Bi2 Fe1 O6 Ru1 in R3, No. 146, -0.8% equibiaxial strain in (0001) by GGA-PBE -> a-axis lattice constant 5.619 angstrom, unit cell dimension c 14.02 angstrom, ρ 8.716 g/cm3, avg. NN distance r_NN 2.083 angstrom, smallest first-neighbour distance of iron 1.981 angstrom, first-shell Fe bond distance (max.) 2.178 angstrom
γ-In2S3 in P-3m1, +2% biaxial strain in the (0001) plane by GLLB-SC -> computed VBM–CBM gap 1.27 eV [lab value: In2S3 (γ, P-3m1): optical gap = 1.44 eV (300 K, Sb-doped, absorption)]
zincblende GaBi, +1% [110] uniaxial strain by PBEsol+SOC -> computed VBM–CBM gap 0.00 eV
Co1 Rh1 in P-6m2, No. 187, at the lattice parameters of CoFe by GGA-PBEsol -> average DOS within approximately ±0.2 eV of the Fermi level 1.432 states/eV per atom, ⟨v_F⟩ 3.121 10⁵ m/s, spin polarisation of the electronic states near the Fermi level 26.74 %, maximum site-projected spin moment 1.119 μB
Cu3Au-type PtNi3, at the lattice parameters of PtCu3 by GGA-PBEsol -> average DOS within approximately ±0.2 eV of the Fermi level 1.659 states/eV per atom, ⟨v_F⟩ 2.510 10⁵ m/s, spin polarisation of the electronic states near the Fermi level -68.17 %, isotropic shear modulus μ (Hill approximation) 87.53 GPa, E_VRH 225.9 GPa, elastic stiffness coefficient c11 257.9 GPa
Cr1 Fe2 O4 in Imma, No. 74 by GGA-PBEsol -> average DOS within approximately ±0.4 eV of the Fermi level 0.621 states/eV per atom, spin polarisation of the electronic states near the Fermi level -15.16 %, maximum site-projected spin moment 3.440 μB
KSc2AgO4 in C2/m, -3% uniaxial strain along [100] by GGA-PBEsol -> first-shell Ag bond distance (max.) 2.425 angstrom, strain averaged over the two transverse directions 0.904 %
α-PbF2, +3.6% equibiaxial strain in (001) by GGA-PBEsol -> m_h* (harmonic average over directions) 1.957 m_e, energy difference ΔE with respect to the unstrained lattice 8.621 meV/atom, direction-averaged in-plane stress σ_ip (positive for tension) 2.647 GPa
Ge1 Ti1 in P63/mmc, No. 194 by r2SCAN meta-GGA -> cell volume per atom 17.9 Å3/atom
Hf3 N6 Nb2 Zr1 in P3m1, No. 156, -1% equibiaxial strain in (0001) by DFT-LDA -> average DOS within approximately ±0.4 eV of the Fermi level 0.334 states/eV per atom
Cu1 O4 Sn2 Zn1 in P4mm, No. 99, pressure: 2 GPa by DFT-LDA -> cell volume per atom 12.9 Å3/atom
cubic double perovskite Sr2CdWO6 in Fm-3m, at 2 GPa by GLLB-SC -> m_h* (harmonic average over directions) 0.689 m_e
MgNiO2 in P3m1 by HSE06 hybrid DFT -> total magnetic moment per atom 0.50 μ_B/atom
Ir1 O6 Pb2 Sr1 in Fm-3m, No. 225 by GGA-PBEsol -> a-axis lattice constant 8.409 angstrom, ρ 8.828 g/cm3, avg. NN distance r_NN 2.148 angstrom, smallest first-neighbour distance of strontium 2.319 angstrom, first-shell Sr bond distance (max.) 2.319 angstrom
Nb1 Si6 V1 W1 in Fmm2, No. 42 by GGA-PBEsol -> ρ 6.787 g/cm3, avg. NN distance r_NN 2.587 angstrom, a-axis lattice constant 4.525 angstrom, lattice parameter b 7.922 angstrom, unit cell dimension c 13.55 angstrom, average nearest-neighbor distance at the 10-coordinate V site 2.610 angstrom
D019 Ti3Al, +0.5% [0001] uniaxial strain by r2SCAN+rVV10 -> cell volume per atom 16.5 Å3/atom [lab value: unstrained Ti3Al (P63/mmc): volume = 16.72 Å³/atom (300 K, diffraction)]